First-principles data

Crystal	Space group	Case	Theory	Remark	Result	lab value
tetragonal W5P4	I4/m	-	AM05	-	DOS near E_F (about ±0.2 eV) 0.336 states/eV per atom	-
tetragonal Mg6SnAl	P4/mmm	-	vdW-DF2	-	V/N 23 Å3/atom	-
cubic strontium hexaboride (SrB6)	Pm-3m	ε_[110] = -2.25%, uniaxial	r²SCAN+D3(BJ)	-	V/N 10 Å3/atom	-
trigonal BaMn2F6	P-31m	magnetic ordering: UUD	GGA-PBEsol	-	⟨d_NN⟩ 2.164 Å	-
triclinic Sn2Cd3Hg3Se2Te6	P1	-	BEEF-vdW	-	computed energy band gap 0.2 eV	-
orthorhombic CN	Pnnm	-	HSE	-	V/N 6 Å3/atom	-
tetragonal Fe4NiAl5	P4/mmm	-	GGA-PBEsol	-	DOS near E_F (about ±0.2 eV) 0.902 states/eV per atom; spin polarization near the Fermi level -60.31 %; highest spin moment of any atom 0.747 μB; magnetocrystalline anisotropy energy (positive for an easy axis) 0.006 meV per atom; magnetocrystalline anisotropy energy density (positive for an easy axis) 0.090 MJ/m³; m_L (most magnetic element) 0.035 μB	-
triclinic Zn3GeO4	P1	-	GGA-PBEsol	-	median photon energy of the optical transitions 5.851 eV	-
monoclinic InB3NP3	Pm	at p = 3 GPa	SOGGA	doubtful	refractive index n (λ = 589 nm) 3.458; extinction coefficient k at 589 nm 1.764	-
rhombohedral SiZr3SnO10	R3m	-	r²SCAN	doubtful	harmonic mean of the directional hole effective masses 9.331 m_0	-
FeNi3S4	P-43m	+1% biaxial strain in the (001) plane	PBEsol+DMFT	-	largest local d moment surviving at long times in the paramagnet 0.635 μB; largest instantaneous d-shell magnetic moment 1.902 μB; quasiparticle mass renormalization 1.565	-
tetragonal bismuth ferrite (BiFeO3)	P4mm	ε_[110] = +2.4%, uniaxial	PBEsol+U	-	highest spin moment of any atom 3.990 μB	BiFeO3 (R3c): ordered moment 3.9 μB (for Fe, give or take 0.2, including the spin that spreads onto neighbouring oxygen, at 5 K, by inelastic neutron scattering, on a single crystal)
trigonal ordered Al0.5Ga0.5N	P3m1	-	GGA-PBEsol	-	average electron effective mass 0.23 m_0	-
monoclinic La2Sc4P2S	Cm	-	LDA	doubtful: it includes the strain energy of another functional's geometry	E_f -1.1 eV atom⁻¹	-
C22H15Br2O6P	P1	-	SevenNet-0+D3(BJ) (machine-learned potential)	-	lowest zone-centre optic mode frequency (negative when imaginary) 17.12 cm⁻¹	-
orthorhombic Ti2CuAl	Pmmm	-	PET-OMat-S (machine-learned potential)	-	lowest zone-centre optic mode frequency (negative when imaginary) 90.15 cm⁻¹	-
tetragonal ZrSnSe2S2	P-4	biaxially strained by +1.6% in the (110) plane	r²SCAN	-	E_strain 1.194 meV per atom; average in-plane normal stress (+ tensile, − compressive) 0.420 GPa	-
monoclinic PbCr2O5	P2_1/m	-	HSEsol	not the ground state	highest spin moment of any atom 1.656 μB	-
trigonal Sr2ZnH6	P-3m1	-	RPA@r²SCAN	doubtful: it includes the strain energy of another functional's geometry	E_f -0.4 eV atom⁻¹	-
rhombohedral LiLa2FeO6	R-3	biaxially strained by -2% in the (11-20) plane	MACE-MPA-0 (machine-learned potential)	not the ground state	V/N 12 Å3/atom	-
cubic Na9PTe3	Pm-3m	-	PET-OMat-S (machine-learned potential)	-	modulus of rigidity (Hill average) 11.77 GPa; E_Hill 29.76 GPa; elastic tensor component C11 31.29 GPa; elastic tensor component C12 15.96 GPa; elastic tensor component C44 15.68 GPa; Poisson's ratio ν_H in the Hill approximation 0.265	-
triclinic Au3Te6BrCl2	P1	-	HSE	-	E_f -0.2 eV atom⁻¹	-
trigonal BeCd2Se2Te	P3m1	-	GGA-PBEsol	-	V/N 26 Å3/atom	-
monoclinic C6H3Cl3	C2/c	at p = 2 GPa	r²SCAN+D3(BJ)	-	computed energy band gap 3.5 eV	-
rhombohedral Be2Zn3S5	R3m	at p = 10 GPa	HSE	-	computed E_g (direct) 4.435 eV; harmonic mean of the directional hole effective masses 0.506 m_0	-
rhombohedral Hf2PtSe6	R-3	-	LDA	doubtful: it includes the strain energy of another functional's geometry	E_f -0.9 eV atom⁻¹	-
tetragonal Sr2HfTiSe6	P4mm	-	SevenNet-0 (machine-learned potential)	without LO-TO splitting	highest optical phonon frequency at Γ 209 cm⁻¹	-
cubic LiTaRuSi	F-43m	-	r²SCAN	-	E_f -0.5 eV atom⁻¹	-
tetragonal Cs2ScCl5	P4/mmm	-	HSE12s	doubtful	harmonic mean of the directional hole effective masses 1.937 m_0	-
Zr4AgIn3	P4/mmm	-	GGA-PBEsol	without LO-TO splitting	highest optical phonon frequency at Γ 195 cm⁻¹	-
rhombohedral NaCdI3	R-3	biaxially strained by +1% in the (0001) plane	PBEsol+D3(BJ)	-	computed energy band gap 2.2 eV	-
MoSn3Se8	-	sheet	v2-sregTM	not the ground state	electron work function 5.7 eV	-